r2SCAN meta-GGA predicts that rocksalt AgF has a mean atomic volume of 15 Å³ per atom. In experiments on it, the volume is 14.89 Å³/atom (diffraction).
PET-MAD-S 1.6 (machine-learned potential) gives Sr2Pd4As3Bi in P-4m2 a mean atomic volume of 21 Å³ per atom.
rVV10 gives TaMnCu6 in P4/mmm (using the TaMnNi6 cell parameters) (remark: doubtful) an E_MAE (easy axis > 0) of -0.504 meV/atom and a MAE per unit volume (positive for easy-axis anisotropy) of -6.693 MJ/m³.
r2SCAN meta-GGA gives La2BiTe in Cmme a ρ_calc of 7.161 g/cm3, an average nearest-neighbor distance of 3.283 angstrom, a lattice parameter a of 9.311 angstrom, a unit cell dimension b of 13.16 angstrom and a cell length c of 9.297 angstrom.
MACE-MPA-0 (machine-learned potential) gives HfZrAg4 in Immm an E_form of 0.0 eV/atom.
GGA-PBEsol gives AlB2N2P in P3m1 (under 4 GPa pressure) a mean atomic volume of 9 Å³ per atom.
GFN1-xTB (tight binding) predicts that Zr2S3 in C2/m has a theoretical band gap of 0.0 eV.
DFT-LDA predicts that SrRhHgGa2 in P4/mmm has an E_form of -0.4 eV/atom.